Simulation summary

CrB-type AlZr / r2SCAN+rVV10 / volume: 19.5 Å^3/atom
Zn3Al2S6 (Cm) / r2SCAN meta-GGA / volume: 20.6 Å^3/atom
yttrium fluoride (YF₃) (P-3c1) / r2SCAN meta-GGA / volume: 11.5 Å^3/atom; vs observed: YF3 (Pnma): volume = 11.95 Å³/atom (diffraction)
ZnV13O18 (P1) / r2SCAN+U / volume: 10.9 Å^3/atom
orthorhombic AlPdHo / r2SCAN meta-GGA / volume: 19.4 Å^3/atom
delafossite AgFeO2 (R-3m) / r2SCAN+U / volume: 12.5 Å^3/atom; vs observed: volume = 12.39 Å³/atom (diffraction)
Ni₃Na₂O₅ (C2/m) / r2SCAN+U / volume: 9.6 Å^3/atom
Ga₂RaO₄ (P6₃) / r2SCAN meta-GGA / volume: 16.4 Å^3/atom
Sc2RhAl (Fm-3m) / r2SCAN meta-GGA / volume: 18.0 Å^3/atom
NaCl-type lanthanum arsenide / r2SCAN+rVV10 / volume: 29.4 Å^3/atom; vs observed: volume = 28.72 Å³/atom (diffraction)
HgAg₄ (I4/m) / r2SCAN meta-GGA / volume: 18.1 Å^3/atom
Ga₂AgNaO₄ (P2₁) / r2SCAN meta-GGA / volume: 13.4 Å^3/atom
ScZnCsS₃ (Cmcm) / r2SCAN+rVV10 / volume: 24.6 Å^3/atom
CdCu₂GeTe₂S₂ (C2) / HSEsol / volume: 23.3 Å^3/atom
BiY₄Se₂ (Cmcm) / r2SCAN meta-GGA / volume: 27.2 Å^3/atom
Cu₃YSr₂O₇ (Pmmm) / r2SCAN meta-GGA / volume: 12.4 Å^3/atom
NaCl-type potassium hydride / r2SCAN meta-GGA / volume: 22.6 Å^3/atom; vs observed: volume = 23.15 Å³/atom (diffraction)
Ga₆RhCa (P4/mmm) / r2SCAN meta-GGA / volume: 18.5 Å^3/atom
Al₈Cu₄Lu (I4/mmm) / r2SCAN meta-GGA / volume: 14.7 Å^3/atom
Ta₄N₅ (I4/m) / DFT-LDA / volume: 10.8 Å^3/atom
Mn₃Hf (P3m1) / r2SCAN meta-GGA / volume: 15.6 Å^3/atom
ZnCd₃S₄ (P-43m) / r2SCAN meta-GGA / volume: 23.8 Å^3/atom
MgSb₂Te₄ (R-3m) / vdW-DF3-opt2 / volume: 31.0 Å^3/atom
Zn₉Ni₃Zr (C2/m) / r2SCAN meta-GGA / volume: 13.6 Å^3/atom